compound  symmetry  case  experiment  theory  result
W-Mo compound W$_{3}$Mo$_{4}$  Fmm2  ε_[001] = -0.8%, uniaxial  -  r2SCAN  a-axis length 3.168 Å; b-axis lattice constant 4.490 Å; unit-cell edge length c 31.04 Å; ρ 14.07 g/cc; nearest-neighbor distance averaged over all atoms 2.722 Å; shortest W–neighbor distance in the first coordination shell 2.724 Å
Y2Hf3ScRh6  I4mm  -  -  PET-OMat-S (machine-learned potential)  average volume per atom 18 Å³/atom
ZrPdSi  P-62m  -  -  HSE06  density of states N(E) averaged over approximately E$_{F}$ ± 0.2 eV 0.307 states/eV per atom
Sr3Ta2HfO9  P-3m1  -  -  rev-vdW-DF2  average volume per atom 13 Å³/atom
Bi2GeO5  Cmc21  +1.5% biaxial strain in the (001) plane  unstrained Bi2GeO5 (Cmc21): volume 14.46 Å³/atom (diffraction)  MACE-MPA-0 (machine-learned potential)  average volume per atom 16 Å³/atom
Pb2HgZnSe4  Pmmm  -  -  vdW-DF2  formation energy -0.4 eV atom⁻¹
Nb-In-Ga compound Nb$_{6}$InGa  Pm$\bar{3}$  ε_[111] = +1.2%, uniaxial  -  r2SCAN  uniaxial stress (tension positive) 0.772 GPa
Sr-Mg-Al compound SrMgAl$_{4}$  F$\bar{4}$3m  -  -  MACE-MPA-0 (machine-learned potential)  longitudinal sound speed in the polycrystalline material 5.294 km s⁻¹; speed of sound (shear waves, polycrystal) 2.669 km s⁻¹; θ$_{D}$ from the mean sound velocity 321.6 K
ilmenite-type CaSnO$_{3}$  -  -1.5% (0001) biaxial strain  -  r2SCAN  strain energy E$_{s}$ 6.218 meV per atom; ⟨σ$_{∥}$⟩ (tension positive) -4.731 GPa
Y$_{2}$TaMoCSi$_{2}$  Cm  -  -  r2SCAN  average volume per atom 18 Å³/atom
Sc2SiO5  Pnma  -  -  LAK  average electron effective mass 1.75 m_e
manganese telluride (MnTe$_{2}$)  Cmce  -  MnTe2 (pyrite, Pa-3): ordered moment 5 μB (for Mn)  rev-vdW-DF2  density of states N(E) averaged over approximately E$_{F}$ ± 0.2 eV 0.731 states/eV per atom; near-E$_{F}$ spin polarization -18.17 %; max. atomic spin moment m$_{s}$ 2.881 Bohr magnetons; magnetocrystalline anisotropy K per atom (K > 0 for an easy axis) 0.709 meV per atom; MCA energy density (+ easy axis, − easy plane) 4.432 MJ/m³; orbital moment of the most magnetic element 0.072 Bohr magnetons